First-principles data

Within WC, the (110) Cr3Te surface (space group Fm-3m, cubic) (8.3-Å-thick slab) (remark: doubtful) is found to have an electron work function of 3.9 eV.

the (11-20) CoPd surface (space group R-3m, rhombohedral) (6.7-Å-thick slab) was studied in LDA, where its electron work function equals 4.6 eV.

the (110) HfTiN2 surface (space group P4/mmm, tetragonal) (6.5-Å-thick slab) was studied in PBE, where its electron work function equals 2.5 eV.

Within PBE+D3(BJ), a 2D sheet of In2SbBi (space group P4mm, tetragonal) (1L nanosheet) is found to have an electron work function of 4.6 eV.

The (110) surface of B2 CoFe (space group Pm-3m) (8.0 Å film) was studied in PBEsol, where its electron work function equals 5.0 eV.

Within r²SCAN+rVV10, the (101) La2Pd2Cd surface (space group P4/mbm, tetragonal) (3.5-Å-thick slab) is found to have an electron work function of 2.6 eV.

Within PBEsol, the (111) surface of Fe (space group Fm-3m) (7.9 Å film) is found to have an electron work function of 5.4 eV. Experiment gives Fe (Im-3m) a work function of 4.3 eV (single crystal, (111) face).

A (11-20) thin film of AlAs (t ≈ 9 Å, outermost As atoms replaced with Sb) was studied in PBEsol, where its electron work function equals 4.9 eV.

the (11-20) TaNb3C4 surface (space group R-3m, rhombohedral) (7.9-Å-thick slab) was studied in r²SCAN, where its electron work function equals 3.8 eV.

Within r²SCAN, the (11-20) WMo2C3 surface (space group P-6m2, hexagonal) (8.6-Å-thick slab) is found to have an electron work function of 4.4 eV.

the (0001) Li3Ga2 surface (space group R-3m, rhombohedral) (13.8-Å-thick slab) was studied in LDA, where its electron work function equals 4.3 eV.

Within PBEsol, the (010) TiGeSi surface (space group Fdd2, orthorhombic) (6.4-Å-thick slab) is found to have an electron work function of 4.0 eV.

Within r²SCAN, the (100) ZrPtGe2 surface (space group Pmn21, orthorhombic) (6.1-Å-thick slab) is found to have an electron work function of 4.4 eV.

Within LDA, the (100) FeCl2 surface (space group P42/mnm, tetragonal) (14.9-Å-thick slab) (remark: not the ground state) is found to have an electron work function of 5.7 eV.

the (010) TiW surface (space group Cmmm, orthorhombic) (9.1-Å-thick slab) was studied in PBE, where its electron work function equals 4.6 eV.

The (110) surface of TaNbTc2 (space group Fm-3m) (6.8 Å film) was studied in PBEsol, where its electron work function equals 5.0 eV.

A (11-20) thin film of PdAu (t ≈ 8 Å, outermost Au atoms replaced with Cu) was studied in PBEsol, where its electron work function equals 4.8 eV.

Within AM05, P_Te (3-fold site) in a sheet of Sb2Te3 (16.7% P doping) (remark: doubtful) is found to have an electron work function of 5.0 eV.

Within WC, the (110) BaCa surface (space group Pm-3m, cubic) (16.4-Å-thick slab) is found to have an electron work function of 1.1 eV.

Within PBE, the (110) fcc Au surface (7.2-Å-thick slab) is found to have an electron work function of 4.9 eV. Measurements on it find a work function of 5.37 eV (fcc, (110) face).

Within r²SCAN, the (100) TaAs2 surface (space group C2/m, monoclinic) (8.1-Å-thick slab) is found to have an electron work function of 4.8 eV.

the (110) B2 RhAl surface (4.2-Å-thick slab) was studied in LDA, where its electron work function equals 4.9 eV.

Within BLYP, V_Se⁰ (site 2 of 2) in a sheet of Hf3S4Se2 (calculated in a cell of 27 atoms) is found to have an electron work function of 4.6 eV.

Within r²SCAN, the (0001) dhcp Co surface (space group P63/mmc, hexagonal) (9.9-Å-thick slab) is found to have an electron work function of 5.0 eV. As measured, Co (hcp, P63/mmc) has a work function of 5.1 eV ((0001) face, 300 K, photoemission).